Calculated properties

When the gas-phase reaction SiF2(CH3)2 → SiF(CH2)(CH3) + HF is calculated with PBE0-D3(BJ), the modulus of the imaginary harmonic frequency of the transition structure is 236 1/cm, the breaking C-H bond distance at the TS is 1.799 Å, the breaking Si-F bond distance at the TS is 2.314 Å and the fluorine-hydrogen distance in the activated complex (bond being formed) is 1.004 Å.

We ran ωB97M-V//ωB97X-D3(BJ) on the formation of the Ru(CO)₄⁺/F⁻ ion pair in electron collisions with free RuF(CO)₄ molecules (remark: not checked against measurements) and found that its thermochemical threshold E_th(0 K) is 7.40 eV.

When L12 TaIr3 (Pm-3m) is calculated with DFT-r2SCAN (remark: not checked against measurements), the S_F, summed over both spins is 22.2 Å⁻², the Fermi velocity averaged over the Fermi surface is 8.12 ×10⁵ m/s and the Fermi-level DOS per atom is 0.270 states/(eV atom).

We ran rev-vdW-DF2 on the reaction CHCHC(CHC)CHCH* + O* → CHCHC(CHC)CHC* + OH* on the Ni(111) surface (remark: not checked against measurements) and found that its reaction energy for separately adsorbed reactants and products is 0.18 eV.

When CsCl-type RuAl is calculated with RPA@PBEsol//rev-vdW-DF2 (remark: not checked against measurements), the enthalpy of formation is -0.67 eV atom⁻¹. When RuAl (Pm-3m) is measured, the formation enthalpy is -124 kJ/mol (give or take 0.017, by direct synthesis calorimetry).

When an O atom (bonded to 1 Ga and 3 Zn at 1.86 to 2.08 Å) in amorphous gallium-zinc oxide (1:5 Ga:Zn) (quenched sample no. 1, free of defects) is calculated with HSE06 on r2SCAN geometries (remark: such values missed their lab check; a learned potential made the glass), the ¹⁷O QCC (C_Q) is -2.17 MHz.

We ran B2GP-PLYP-D3(BJ)//ωB97X-D3(BJ) on the gas-phase dissociation GaMe2(NMe2) → GaMe(NMe2) + CH3 (remark: not checked against measurements) and found that its bond cleavage energy at 0 K is 3.23 eV.

We ran DFT-HSE06 on a Cu-for-Si substitution in alpha-quartz SiO₂ (charge -1, spin 1, about C2 symmetry, nucleus: O with 1 Si at 1.58 Å and 1 Cu at 1.81 Å, 1.81 Å from the atom with the most spin, mean of 2 alike) and found that its atomic p spin population ρ_p (PAW sphere) is 0.131 electrons.

We ran transition-state theory on optB88-vdW//r2SCAN+rVV10 (no better than guessing on published processes) on the initial uptake of RuO4 after the inhibitor 1-hexyne (100 Pa; a full layer wherever it stays) on bare Cu(111) versus methylated amorphous SiO₂ (a model of SiOCH), with 2.8 Si-CH₃ and 1.4 OH per nm² (precursor partial pressure 10 Pa) (remark: r2SCAN+rVV10 missed its lab check on sticking probabilities; first steps on ideal surfaces, not a film's selectivity; one patch of a glass that a learned potential made; the limits are for a further step that takes 1 s or no time; the slab may have a lower form; this approach missed its lab check on selectivity; uptake on Cu(111) is rough; uptake on SiOCH may be too low) and found that its lower bound on the base-10 logarithm of the uptake rate on Cu(111) relative to SiOCH at 350 °C is 2.1 and its upper limit of log10(R_Cu(111)/R_SiOCH) for uptake at 350 °C is 3.8.

We ran LDA on r2SCAN+rVV10 geometries on a wurtzite-structured Al₀.₆₇Sc₀.₃₃N(0001) thin film with ruthenium (0001) top and bottom electrodes shorted together (8 cation planes across the film, ordered cation sublattice with zigzag chains of the minority species, film's in-plane lattice imposed on hcp Ru, abrupt interfaces and a single domain assumed) (remark: the same calculation in HSE06 missed its lab check) and found that its n-type Schottky barrier with polarisation pointing away from the interface is 1.12 eV, its conduction-band offset from the electrode Fermi level (P toward the interface) is 1.41 eV, its Schottky barrier for holes Φ_Bp (P away from the contact) is 1.68 eV and its hole barrier height for polarization directed toward the interface is 1.40 eV.

When the reaction CuCl(PMe3)* → CuCl(PMe3)(g) at the added Cu atom (originally bonded to 3 Cu) on Cu(111) with an adatom (1.37 nm² cell) is calculated with r2SCAN+rVV10 (remark: not checked against measurements), the desorption energy (E_des) of the etch product is 2.12 eV.

When the isolated neutral F–Cd diatomic system (lowest-energy state found, with respect to the isolated atoms) is calculated with scalar-relativistic MP2 (remark: not checked against measurements), the interaction energy at a separation of 1.8 Å is -2.226 eV.